When TaMoS2Te2 (Pm) is calculated with HSE03, the calculated band-gap energy is 0.00 eV.
We ran HSE06 on MoPt3 (Pmmm) and found that its calculated band-gap energy is 0.00 eV.
When a MgNb2Ir3(110) slab (P4/mmm) (8.3 Å thick) is calculated with r2SCAN, the calculated band-gap energy is 0.00 eV.
When a MnFe4(010) slab (Fmmm) (7.8 Å thick) is calculated with r2SCAN (remark: doubtful), the calculated band-gap energy is 0.00 eV.
When PbSb2O6 (P-31m) is measured, the band gap is 3.54 eV (powder, UV-vis diffuse reflectance). When lead metaantimonate (P-31m) is calculated with DD-r2SCANH, the calculated band-gap energy is 4.14 eV.
We ran optPBE-vdW on a SrNiCuSi(11-20) slab (R3m) (8.1 Å thick) and found that its calculated band-gap energy is 0.00 eV.
We ran HSE06 on a film with its surfaces parallel to the (100) planes of Pd2Zn5 (~13 Å thick, outermost Zn replaced by Hg) and found that its calculated band-gap energy is 0.00 eV.
We ran HSE06 on Ru2CoNi2Al5 (P4/mmm) and found that its calculated band-gap energy is 0.00 eV.
When the (110) surface of VRu2Ga (Fm-3m) (8.4 Å film) is calculated with HSE06, the calculated band-gap energy is 0.00 eV.
We ran PBEsol on a Ti3Sn2N5(100) slab (C2/m) (20.0 Å thick) and found that its calculated band-gap energy is 0.00 eV.
We ran HSE06 on a Zr2NbSi2(101) slab (P4/mbm) (11.4 Å thick) and found that its calculated band-gap energy is 0.00 eV.
In the lab, bulk Pr2O2Te (I4/mmm) shows a band gap of 2.6 eV (powder, diffuse reflectance). When a praseodymium oxytelluride(101) slab (I4/mmm) (3.8 Å thick) is calculated with PBEsol, the calculated band-gap energy is 0.00 eV.
When a Mg2LaY2(001) slab (Cmcm) (11.0 Å thick) is calculated with PBEsol, the calculated band-gap energy is 0.00 eV.
We ran HISS on a film with its surfaces parallel to the (11-20) planes of BaAlSnH (thickness ≈ 11 Å, indices referred to the ordered cell, Cl substituted for the outermost H) and found that its calculated band-gap energy is 0.90 eV.
We ran LDA+SOC on Fe2NiGa (I4/mmm) and found that its calculated band-gap energy is 0.00 eV.
We ran HSE06 on a BaAgSn(100) slab (P4/nmm) (7.3 Å thick) and found that its calculated band-gap energy is 0.00 eV.
We ran HISS on a TaRuCo2(100) slab (I4/mmm) (7.4 Å thick) and found that its calculated band-gap energy is 0.00 eV.
When NbFe4Pt5 (P4/mmm) is calculated with HSE06, the calculated band-gap energy is 0.00 eV.
We ran HISS on a film with its surfaces parallel to the (10-10) planes of Pd4Cu3Ga2 (thickness ≈ 7 Å, indices referred to the ordered cell, Mn substituted for the outermost Cu) and found that its calculated band-gap energy is 0.00 eV.
When YCuBi2 (P4/nmm) is calculated with BLYP, the calculated band-gap energy is 0.00 eV.
When a diiron silicide(11-20) slab (P-3m1) (7.8 Å thick) is calculated with SOGGA, the calculated band-gap energy is 0.00 eV.
When the (001) surface of HfCrP (Pnma) (3.7 Å film) is calculated with PBEsol, the calculated band-gap energy is 0.00 eV.
We ran WC on Hf5C4N (C2/m) and found that its calculated band-gap energy is 0.00 eV.
We ran BEEF-vdW on the (11-20) surface of ZrNbCAs (P-3m1) (6.7 Å film) and found that its calculated band-gap energy is 0.00 eV.
We ran HSE06 on BaAuGa2 (Cmcm) and found that its calculated band-gap energy is 0.00 eV.
We ran HSE06 on Ru3RhAl4 (I4/mmm) and found that its calculated band-gap energy is 0.00 eV.
We ran HSE06 on ReOF2 (C2/m) and found that its calculated band-gap energy is 0.00 eV.
We ran r2SCAN+rVV10 on V5W4Cr (P4/mmm) and found that its calculated band-gap energy is 0.00 eV.
We ran HISS on a Cs2PbCl2Br2(100) slab (I4/mmm) (11.2 Å thick) and found that its calculated band-gap energy is 4.33 eV.
When CaPdAuAl2 (Fmm2) is calculated with HSE12s+SOC, the calculated band-gap energy is 0.00 eV.
When a V5Ga3(100) slab (I-4m2) (5.5 Å thick) is calculated with r2SCAN, the calculated band-gap energy is 0.00 eV.
We ran HSE06 on YScPd2Ga2 (P-3m1) and found that its calculated band-gap energy is 0.00 eV.